Simulation summary

Calculations on In2S5Sr2 in P-3m1 with r2SCAN+rVV10 yield a volume of 26.9 Å³ per atom.
With r2SCAN+rVV10, we obtain for P3SbSn2Zn2 in C2 a lattice thermal conductivity in its best direction at 300 K by the Boltzmann equation in r2SCAN of 19.96 W/(m K) and a rise in the lattice thermal conductivity in r2SCAN with dispersion forces at 300 K with one isotope of each element of 7.9 %.
Calculations on CGeTi2 MAX phase in P63/mmc with r2SCAN meta-GGA yield a density of 5.63 g/cm³, an energy above competing phases of -3 meV/atom, a cohesive energy of 6.10 eV/atom and a states at Fermi level of 0.39 per eV per atom. Measurements on it find a density of 5.68 g/cm³ (theoretical density from lattice parameters).
With r2SCAN+U with the gap of VASP's G0W0@r2SCAN, with independent particles, we obtain for CuMnO2 in C2/m (gap: G0W0, wavelength: 193, period: 100, width: 30, height: 150) a film's refractive index n at 193 nm of 1.72 and a film's extinction coefficient k at 193 nm of 1.65.
Calculations on the (111) surface plane of Cu2Ga7Ir in P4/mnc with r2SCAN meta-GGA yield a work function of 4.26 eV.
With r2SCAN+rVV10, we obtain for barium hexaselenohypodiphosphate in P21/c a volume of 28.6 Å³ per atom. Experimentally, it has a volume of 28.68 Å³/atom (diffraction).
Calculations on LaO6SbZr in P312 with r2SCANh, of the electrons alone, at long wavelengths yield a birefringence of 0.126 and a refractive index of 1.927.
With r2SCAN meta-GGA, we obtain for the (310) surface plane of Mn4Si2Zr in P42/mnm a surface energy of 1.94 J/m².